Simulation summary

Crystal  Space group  Case  Theory  Remark  Result  measured
monoclinic B₂HfO₅  P2₁/c, #14  shear strain of +6.75% between the [001] and [010] directions  DFT-PBE  -  energy relative to the unstrained cell 18.11 meV/atom; shear stress 9.877 GPa  -
tetragonal HfSnO₄  P4̄m2, #115  -  DFT-PBE  -  density 8.564 g/cm³; mean distance to the nearest neighbour 2.047 Å; lattice constant a 3.593 Å; lattice constant c 5.424 Å; mean distance from the Sn site to its 4 nearest neighbours 2.056 Å  -
GeSiC2  P-4m2  -0.75% biaxial strain in the (001) plane  PBE+D3  -  hole mass (harmonic mean over directions) 0.423 m_e  -
monoclinic GeSi₂O₆  C2, #5  +0.5% equibiaxial strain in (001)  DFT-PBE  -  longest distance from Ge to its first shell of neighbours 1.754 Å; strain normal to the (001) plane -0.196 %  -
monoclinic Sn₂Si₄C₅Ge  Pm, #6  -  PET-OMAD-S (machine-learned potential)  -  lowest optical phonon at the zone centre (negative if imaginary) 81.04 cm⁻¹  -
trigonal Ga₄NAs₃  P3m1, #156  -  PBE+D4  -  density of states within about 0.2 eV of the Fermi level 0.085 states/eV per atom  -
orthorhombic PdPtSn₂  Pmn2₁, #31  -  MACE-MPA-0 (machine-learned potential)  -  volume 20.1 Å³/atom  -
Ag4In2SnSb  Pmm2  -  MACE-MPA-0 (machine-learned potential)  without LO-TO splitting  highest zone-center phonon 134 cm-1  -
Pb2ZrTiO6  R3m  -  DFT-HSE06  -  calculated smallest direct gap 3.911 eV  -
HfZr2TiO8  P2  at 3 GPa  DFT-PBE  -  calculated band gap 2.96 eV  -
2H-cuprous aluminate  -  at 4 GPa  DFT-PBEsol  -  static dielectric constant 9.5  CuAlO2 (R-3m) at ambient pressure: static permittivity 9.3 (single crystal, in the basal plane, infrared reflectance and fringe fit)
orthorhombic ordered Ge₀.₅Si₀.₅O₂  Pmn2₁, #31  +2.4% equibiaxial strain in (001)  rigid-ion Morse (force field)  -  energy relative to the unstrained cell 17.08 meV/atom; mean in-plane stress, positive in tension 12.53 GPa  -
trigonal HfSnS₄  P3̄m1, #164  -  PBE+D3(BJ)  -  elastic constant C33 36.25 GPa; elastic constant C44 10.61 GPa  -
trigonal HgSe (mercuric selenide)  P3₂21, #154  -  DFT (LDA)  -  calculated band gap 0.48 eV  HgSe (F-43m): band gap 0.0 eV (zero-gap material)
cubic TcO₃ (technetium trioxide)  Pm3̄m, #221  -  PET-MAD-S 1.6 (machine-learned potential)  -  bulk modulus 227 GPa  -
rhombohedral ordered In₁.₅Al₀.₅O₃  R3̄, #148  R3 atomic arrangement with 12% mixed pairs  MACE-MPA-0 (machine-learned potential)  -  shear modulus (Hill average) 67.94 GPa; Young's modulus (Hill average) 179.5 GPa; highest zone-centre vibration of the computed cell 626.5 cm⁻¹; energy relative to the R3 order with 50% unlike pairs 21.28 meV/atom; Poisson's ratio (Hill average) 0.321; longitudinal speed of sound in a polycrystal 6.328 km/s  -
tetragonal ordered ZrGe₀.₅Si₀.₅S  P4̄m2, #115  -0.8% equibiaxial strain in (001)  DFT-PBEsol  -  lattice constant a 3.532 Å; lattice constant c 8.028 Å; density 5.760 g/cm³; mean distance to the nearest neighbour 2.593 Å; shortest distance from Ge to its first shell of neighbours 2.497 Å; longest distance from Ge to its first shell of neighbours 2.814 Å  -
rhombohedral antimony  -  -  DFT-PBE  doubtful  lattice constant c 11.45 Å  a = 4.3, c = 11.252 Å (A7, alpha-arsenic type)
Mo2CoS4  C2/m  -  WC  -  density of states within about 0.2 eV of the Fermi level 0.489 states/eV per atom  -
tetragonal Mn₄TiSnO₈  I4̄m2, #119  -  PBE+U  -  calculated gap between filled and empty bands at the mesh's k-points, which can be wider than the band gap (0 if under 0.1 eV) 0.85 eV  -
PbSnO3  P4mm  on the lattice of PbTiO3  DFT-PBEsol  -  electron effective mass 0.31 m_e  -
tetragonal MgZrOs₂C₄  P4mm, #99  -  PET-OMAD-S (machine-learned potential)  -  lowest optical phonon at the zone centre (negative if imaginary) 75.41 cm⁻¹  -
NbS  F-43m  -  GFN1-xTB (tight binding)  -  volume 22.4 Å³/atom  NbS (P-6m2): volume 15.55 Å³/atom (diffraction)
orthorhombic ZrSnO₄  Cmmm, #65  -  DFT-PBE  -  static dielectric constant 21.0  -